DFT results

Within GGA-PBEsol, intermetallic LaAuCuGa₂ (space group P4/nmm) (ε_biax = -0.5% in the (001) plane) is found to have a density of states N(E) averaged over approximately EF ± 0.2 eV of 0.587 states/eV per atom and a mean in-plane normal stress in the tension-positive convention of -0.672 GPa. intermetallic Pd₃Pb₄ (space group R3̄m) was studied in r²SCAN, where its enthalpy of formation equals -0.2 eV per atom. As measured, N2 (Pa-3) has an optical gap of 8.5 eV (film, 6 K, VUV absorption). elemental nitrogen (N) (space group P4₂/mnm) was studied in HSE06+D3, where its computed band gap equals 9.1 eV. Within WC, tungsten rhenium oxide (W₃ReO₁₂) (space group I4mm) is found to have an enthalpy of formation of -2.1 eV per atom.